At the DFT-PBEsol level, Ac$_{3}$LiNa$_{2}$Sb$_{3}$H$_{3}$ [R32] (remark: doubtful) shows a mean electronic relative permittivity of 11.83 and a long-wavelength refractive index (mean over directions) of 3.440.

At the DFT (r2SCAN) level, Ba3Sc4O9 [R-3m] (on the lattice of Ba3Lu4O9) shows a lowest optical phonon at the zone centre (negative if imaginary) of -34.28 cm⁻¹, a mean electronic relative permittivity of 4.247, a long-wavelength refractive index (mean over directions) of 2.061 and a birefringence (extraordinary less ordinary index) of 0.061.

According to DFT-PBEsol, Sr6Bi3IBr2 [C2/m] has a volume of 37.4 Å³ per atom.

According to rSCAN, HfVTi2N4 [Cmmm] has a density of states within about 0.2 eV of the Fermi level of 0.449 states/eV per atom.

At the hybrid DFT (HSE06) level, ZnMnO$_{2}$ [P$\bar{4}$m2] shows a highest zone-centre vibration of the computed cell of 529.2 cm⁻¹, a largest spin moment on one atom of 4.269 μB and an energy of mixing from ZnO and MnO in the F-43m structure of -10.17 meV/atom.

Experiment gives unstrained PdTiGe (P-62m) a volume of 15.52 Å³/atom (293 K, diffraction). According to PET-OMat-S (machine-learned potential), PdTiGe [F$\bar{4}$3m] ((110) biaxial strain, ε = +0.75%) has a volume of 17.8 Å³ per atom.

According to rVV10, Ga3B2As5 [Imm2] (remark: doubtful: it includes the strain energy of another functional's geometry) has a formation energy of -0.03 eV per atom.

At the DFT-PBEsol level, Zr$_{5}$Sc [P$\bar{6}$2m] shows a theoretical band gap of 0.00 eV.

According to PBEsol+DMFT, anti-CdI2-type dititanium oxide [P$\bar{3}$m1] has a largest lasting moment of a d shell in the paramagnet of 0.055 μB, a largest instantaneous moment of a d shell of 1.575 μB and a mass enhancement of the quasiparticles of 1.223.

According to PET-OMat-S (machine-learned potential), CoIrSc$_{2}$ [Fm$\bar{3}$m] has a formation energy of -0.72 eV per atom.

According to hybrid DFT (HSE06), Pt$_{5}$MgAs [P4/mmm] (remark: without LO-TO splitting) has a highest zone-center phonon of 269 cm⁻¹.

At the SevenNet-0 (machine-learned potential) level, Ga$_{3}$InNAs$_{3}$ [Pm] ((010) biaxial strain, ε = +3%) shows a volume of 22.5 Å³ per atom.

At the PET-OMat-S+D3(BJ) (machine-learned potential) level, CdTlAsSe [R3m] shows a bulk modulus of 45 GPa.

In the lab, FeO (R-3m) shows a volume of 10.07 Å³/atom (8 K, diffraction). According to DFT (r2SCAN), iron(II) oxide [Cmcm] (remark: doubtful: the cell's symmetry or starting geometry may have kept it from a lower structure) has a volume of 11.2 Å³ per atom.

According to DFT (r2SCAN), monoclinic Sn3SeTeS [C2] (remark: doubtful: the cell and its end members may not have kept one structure) has an energy of mixing from Sn3SeTe2 and Sn3SeS2 in the Immm structure of 17.76 meV/atom.

At the hybrid DFT (HSE06) level, Ge$_{7}$C [Amm2] ((001) biaxial strain, ε = +0.8%) shows a volume of 20.2 Å³ per atom.